Calculated properties

compound & symmetry & system & theory & remark & result & experiment \\
\hline
(11$\bar{2}$0)-oriented ZrMo$_{3}$O$_{8}$ surface & P3m1, trigonal & - & r²SCAN & - & surface energy γ 1.52 J/m² & - \\
Ag$_{2}$HgSiO$_{4}$ & Fmm2, orthorhombic & - & HSE06 & - & computed smallest direct band-gap energy E$_{g}$,dir 1.43 eV; computed band-gap energy (incl. SOC) 0.99 eV; mass density 7.22 g/cm³; E$_{hull}$ (compound itself excluded from the hull) 64 meV per atom & - \\
SrThPt$_{4}$ & F$\bar{4}$3m, cubic & - & r²SCAN & - & mass density 15.46 g/cm³; E$_{hull}$ (compound itself excluded from the hull) 110 meV per atom; E$_{coh}$ per atom 6.10 eV per atom; DOS at E$_{F}$ 0.22 per eV per atom & - \\
LiVSi$_{2}$N$_{4}$ & P6$_{3}$/mmc, hexagonal & - & r²SCAN+rVV10 & - & mass density 3.91 g/cm³; E$_{hull}$ (compound itself excluded from the hull) 263 meV per atom; E$_{coh}$ per atom 5.55 eV per atom & - \\
Rh$_{3}$As$_{2}$Se$_{4}$ & Pbca, orthorhombic & - & r²SCAN & - & net magnetization 0.00 Bohr magnetons per atom & - \\
MnGa$_{3}$Nb$_{11}$WO$_{36}$ & P1, triclinic & - & r²SCAN & the magnetic order is undecided & largest site-resolved magnetic moment 4.05 Bohr magnetons & - \\
Ti$_{9}$C$_{4}$O$_{2}$ & P$\bar{3}$c1, trigonal & - & r²SCAN & - & mass density 4.86 g/cm³; E$_{hull}$ (compound itself excluded from the hull) 91 meV per atom; E$_{coh}$ per atom 6.52 eV per atom; DOS at E$_{F}$ 0.69 per eV per atom & - \\
GdAg8Cd3InSn3Te12S4 & Pm & - & r²SCAN+rVV10 & - & formation enthalpy -0.35 eV per atom & - \\
La$_{2}$AlIrO$_{6}$ & P2$_{1}$/c, monoclinic & - & PBEsol & - & net magnetization 0.00 Bohr magnetons per atom & - \\
KLiMgTe$_{2}$ & I$\bar{4}$m2, tetragonal & - & optB86b-vdW & - & mass density 3.56 g/cm³; E$_{hull}$ (compound itself excluded from the hull) -21 meV per atom & - \\
half-Heusler YPtSb & - & - & r²SCAN+rVV10 & - & net magnetization 0.00 Bohr magnetons per atom & - \\
FeIr$_{3}$ & P6$_{3}$/mmc, hexagonal & - & r²SCAN & - & mass density 19.10 g/cm³; E$_{hull}$ (compound itself excluded from the hull) 37 meV per atom; E$_{coh}$ per atom 6.56 eV per atom; DOS at E$_{F}$ 0.82 per eV per atom & FeIr3 (chengdeite, Pm-3m): density = 19.3 g/cm³ (X-ray density) \\
La2YO3TeI & P4/nmm & - & r²SCAN & - & bulk modulus B$_{0}$ 36 GPa & - \\
Sc$_{7}$Ta$_{8}$N$_{16}$ & P$\bar{3}$m1, trigonal & - & r²SCAN & - & formation enthalpy -1.76 eV per atom & - \\
(0 0 1)-oriented GaAl$_{2}$Te$_{3}$ surface & Cmc2$_{1}$, orthorhombic & - & r²SCAN+D4 & - & surface energy γ 0.10 J/m² & - \\
Ca$_{2}$Mg$_{2}$ZrSi$_{3}$O$_{12}$ & I4$_{1}$/acd, tetragonal & ion: Mn2+, site: Mg & a hybrid's calculation of manganese's light (HSE06 ΔSCF on r²SCAN+U's structure, scaled to measurement) & - & E$_{em}$(Mn²⁺) 1.64 eV & - \\
YbPtInGa & Pnma & - & r²SCAN & - & G-modulus 36 GPa; modulus of elasticity 94 GPa & - \\
(0 1 0)-oriented Ag$_{15}$CuGa$_{8}$B$_{8}$O$_{32}$ surface & C2, monoclinic & - & r²SCAN & - & surface energy γ 1.20 J/m² & - \\
BaTiW29Al4Ge2B32 & Cm & - & r²SCAN & - & bulk modulus B$_{0}$ 208 GPa & - \\
Li2H4TeO6 & C2/c & (010) surface & r²SCAN+rVV10 & - & surface energy γ 0.54 J/m² & - \\
Y$_{2}$ThO$_{4}$ClF & P$\bar{3}$m1, trigonal & - & r²SCAN+rVV10 & - & bulk modulus B$_{0}$ 78 GPa & - \\
BaSrZrNbO$_{6}$ & R$\bar{3}$, rhombohedral & neutral missing zirconium atom (VZr), μ_Zr at the Zr-rich limit & r²SCAN & - & ΔE$_{f}$ 0.47 eV & - \\
Si$_{3}$As$_{2}$O$_{9}$ & I$\bar{4}$3m, cubic & - & DD-r²SCANH with spin-orbit coupling & - & bandgap difference (lowest direct − fundamental, DD-r2SCANH) 0.00 eV & - \\
(0 1 0)-oriented Ag$_{2}$In$_{8}$As$_{7}$Te$_{3}$ surface & C2, monoclinic & slab: large & r²SCAN & - & r²SCAN adsorption energy of H -0.62 eV; r²SCAN adsorption energy of Cl -0.56 eV; r2SCAN-calculated ΔΔE_ads(H − Cl) -0.06 eV & - \\
Hf$_{4}$Nb$_{2}$Pt$_{6}$In$_{4}$SnSb & C2, monoclinic & - & r²SCAN & - & G-modulus 62 GPa; modulus of elasticity 165 GPa & - \\
Ag$_{2}$(AsF$_{6}$)F & Fd$\bar{3}$m, cubic & - & r²SCAN+rVV10 & - & formation enthalpy -1.90 eV per atom & - \\
LiSr$_{2}$IrO$_{6}$ & I4/m, tetragonal & - & HSE06 & - & computed band gap 0.50 eV & - \\
LiRhAl2 & Fm-3m & - & LDA & - & net magnetization 0.00 Bohr magnetons per atom & - \\
KLaCuWO$_{6}$ & P2$_{1}$/m, monoclinic & - & HSE06 & - & largest site-resolved magnetic moment 0.76 Bohr magnetons; J$_{s}$ 0.00 T; ferromagnetic stabilization energy relative to the lowest competing magnetic order -5 meV per magnetic atom & - \\
LiInOF$_{2}$ & Pnma, orthorhombic & - & r²SCAN+rVV10 & - & mass density 4.73 g/cm³; E$_{hull}$ (compound itself excluded from the hull) 80 meV per atom; E$_{coh}$ per atom 4.39 eV per atom & - \\
Ag$_{8}$Nb$_{6}$O$_{19}$ & I23, cubic & - & a learned potential, on a structure that the potential relaxed and DFT didn't & - & volume after relaxation with a machine-learning interatomic potential instead of DFT 12.49 Å³ per atom; MLFF formation energy E$_{form}$ of the MLFF-optimised structure without DFT re-optimisation -1.810 eV per atom; MLIP energy above competing phases (MLIP-relaxed structure, no DFT relaxation) 79 meV per atom & - \\
W2TeSe3 & P-6m2 & - & r²SCAN+rVV10 & - & mass density 9.26 g/cm³; E$_{hull}$ (compound itself excluded from the hull) 34 meV per atom; E$_{coh}$ per atom 5.00 eV per atom & - \\